Ca₂Rh₂H₅ (space group P4/mmm) | r²SCAN | heat of formation -0.64 eV atom⁻¹
NaTi₃N₄ (space group C2/m) | r²SCAN | heat of formation -1.56 eV atom⁻¹
Cr3GeC (space group Cmcm) | r²SCAN | heat of formation -0.04 eV atom⁻¹
RbNbMoO₆ (space group P4₁) | r²SCAN | heat of formation -2.50 eV atom⁻¹
TcSi (space group Pm-3m) | PBEsol | heat of formation -0.51 eV atom⁻¹
UO3 (space group Immm) | r2SCAN+D4 | heat of formation -3.15 eV atom⁻¹ [observed: UO3 (orthorhombic): formation enthalpy = -1223.8 kJ/mol (298 K)]
CsAlSiS₄ (space group C2) | r2SCAN+rVV10 | heat of formation -1.21 eV atom⁻¹
LaMgAl (space group Imma) | r2SCAN+rVV10 | heat of formation -0.35 eV atom⁻¹
KNaTeO₃ (space group R3) | r2SCAN+rVV10 | heat of formation -1.61 eV atom⁻¹
Pb₂V₂O₇ (space group C2/c) | r2SCAN+rVV10 | heat of formation -2.21 eV atom⁻¹ [observed: Pb2V2O7 (P21/c): formation enthalpy = -509.9 kcal/mol, or -2.01 eV/atom (powder, 298.15 K, from the elements, solution calorimetry)]
rocksalt MnO (space group Fm-3m) | r2SCAN+U | heat of formation -1.97 eV atom⁻¹ [observed: formation enthalpy = -385.2 kJ/mol (powder, tabulated thermochemical value)]
TiRhP (space group Pnma) | PBEsol | heat of formation -1.26 eV atom⁻¹
ThZn₂C₂ (space group P-3m1) | r²SCAN | heat of formation 0.02 eV atom⁻¹
BaCaSn (space group Pnma) | r²SCAN | heat of formation -0.83 eV atom⁻¹
SrNiN (space group P4₂/mmc) | r2SCAN+rVV10 | heat of formation -0.67 eV atom⁻¹
CdIBr (space group P3m1) | r2SCAN+D4 | heat of formation -0.87 eV atom⁻¹
LiNbPtCd (space group F-43m) | PBE | heat of formation -0.33 eV atom⁻¹
PdAs₂ (space group C2/c) | r²SCAN | heat of formation -0.33 eV atom⁻¹
HfTiCu (space group I4mm) | r2SCAN+rVV10 | heat of formation -0.12 eV atom⁻¹
sulvanite-type Cu₃TaS₄ | HSE06 | heat of formation -0.76 eV atom⁻¹
ordered PtAs₁.₅P₀.₅ (space group R-3) | r²SCAN | heat of formation -0.61 eV atom⁻¹
TlIrO4 (space group P2/m) | vdW-DF3-opt2 | heat of formation -0.74 eV atom⁻¹
RbZnAlP2 (space group P63mc) | r²SCAN | heat of formation -0.64 eV atom⁻¹
Lu₂CI₂ (space group R-3m) | r2SCAN+rVV10 | heat of formation -1.17 eV atom⁻¹
Sc₂MoC₂N (space group P-3m1) | r²SCAN | heat of formation -1.02 eV atom⁻¹
Li₂VWO₆ (space group P1) | r²SCAN | heat of formation -2.46 eV atom⁻¹
HfPtSn (space group F-43m) | r2SCAN+rVV10 | heat of formation -1.09 eV atom⁻¹
KHfS₂ (space group P6₃/mmc) | PBE | heat of formation -1.44 eV atom⁻¹
TiGeSb (space group P4/nmm) | r²SCAN | heat of formation -0.45 eV atom⁻¹
Li2AgAl (space group Fm-3m) | r²SCAN | heat of formation -0.12 eV atom⁻¹
KScCl₃ (space group P6₃/mmc) | r2SCAN+rVV10 | heat of formation -2.27 eV atom⁻¹
CsKSnClF₃ (space group Pnma) | r2SCAN+rVV10 | heat of formation -2.60 eV atom⁻¹